Computed values

rhombohedral Fe3Y (R-3m) / revPBE / average volume per atom 15.7 A^3/atom
CdP4 (P21/c), on the r2SCAN structure / an optimally tuned hybrid with spin-orbit coupling / calculated smallest valence-to-conduction band separation at the same k-point 1.14 eV; vs experiment: band gap 1.0 eV (monoclinic)
orthorhombic NaGe3P3 (Pmc2_1) / BLYP / formation energy per atom -0.21 eV per atom
A15 Mo3Si / DFT-LDA / unit cell dimension a 4.834 Å; vs experiment: a = 4.898 Å (A15)
pyrite-type NiS2 (Pa-3) / PBE0 / formation energy per atom -0.63 eV per atom; vs experiment: formation enthalpy -140 kJ/mol (298 K)
monoclinic CrF2 (P2_1/c) / MS2 / unit cell dimension a 3.664 Å / b-axis length 4.626 Å / length of lattice vector c 5.483 Å / crystallographic angle β 121.31 deg; vs experiment: a = 3.505 Å (diffraction cell quoted from ICSD 31827, on the paper's own axes)
A15 AuZr3 / revPBE+D3 / unit cell dimension a 5.422 Å; vs experiment: a = 5.482 Å (A15)
Ta3N5 (Cmcm) / r2SCAN+rVV10 / maximum phonon frequency at Γ with the non-analytical term correction 962 cm⁻¹
chalcopyrite GaCuS2 / BEEF-vdW / calculated bandgap 0.68 eV; vs experiment: band gap 2.33 eV
C40 NbSi2 (P6222) / PBE0 / average volume per atom 14.4 A^3/atom; vs experiment: volume 14.60 Å³/atom (diffraction)
Ag5SbS4 (Cmc21) / r2SCAN, corrected for spin-orbit coupling / calculated bandgap 0.98 eV; vs experiment: band gap 1.6 eV (stephanite)
B2 AgY / revPBE / formation energy per atom -0.34 eV per atom; vs experiment: formation enthalpy -53.6 kJ/mol, or -0.278 eV/atom
rhombohedral K2MgC2O6 (R-3m) / AM05 / c33 47.5 GPa / c44 12.2 GPa / c66 51.3 GPa
orthorhombic Mo2BC (Cmcm) / revPBE+D3 / longitudinal sound velocity 8.38 km s⁻¹ / shear wave velocity 4.86 km s⁻¹ / Debye temperature θD 742 K; vs experiment: Debye temperature 529 K (complex orthorhombic, calorimetric, nominal composition)
triclinic Fe2B2O5 (P-1) / BEEF-vdW / calculated bandgap 0.31 eV; vs experiment: band gap 3.6 eV (absorption edge from diffuse reflectance)
FeSi-type RuGe / r2SCAN0 / formation energy per atom -0.51 eV per atom
cubic Fe3Si (Fm-3m) / revPBE / net magnetic moment μ 1.28 μ_B/atom; vs experiment: saturation moment per atom 1.15 μB (D0_3, polycrystal, 300 K, MPMS magnetometry)
rocksalt LiCl / r2SCAN+rVV10 / longitudinal sound velocity 5.76 km s⁻¹ / shear wave velocity 3.46 km s⁻¹ / Debye temperature θD 448 K; vs experiment: longitudinal speed of sound 5.17 km/s (rock salt, 300 K, Hill average of single-crystal constants, ultrasonic pulse), transverse speed of sound 3.046 km/s (rock salt, 295 K, Hill average of single-crystal constants, ultrasonic pulse), Debye temperature 422 K (calorimetric, low-temperature limit)
chrysoberyl (Al2BeO4), on the r2SCAN structure / G₀W₀@HSE06 / calculated bandgap 10.34 eV; vs experiment: band gap 9.0 eV (approximate value)
orthorhombic Ba5B3O9F (Pnma) / LAK / average volume per atom 16.6 A^3/atom; vs experiment: volume 16.12 Å³/atom (293 K, diffraction)
Tl2Cd2(SO4)3 (P213) / optB86b-vdW / bulk elastic modulus 36 GPa
stibnite Sb2S3 (Pnma) / r2SCAN0 (remark: without LO-TO splitting) / top zone-centre optical mode 372 cm⁻¹
FeO (Fm-3m), on the r2SCAN+U structure / r2SCAN0 / calculated smallest valence-to-conduction band separation at the same k-point 3.76 eV
KI (Fm-3m) / PBE0 / c33 25.5 GPa / c44 3.9 GPa / c66 3.9 GPa; vs experiment: C44 3.64 GPa (ultrasonic pulse technique)